First-principles data

KLaO2 [P6_3/mmc], at 10 GPa
functional: r2SCAN
V/N: 16.6 Å^3/atom
lab value: KLaO2 (R-3m) at ambient pressure: volume 18.49 Å³/atom (diffraction)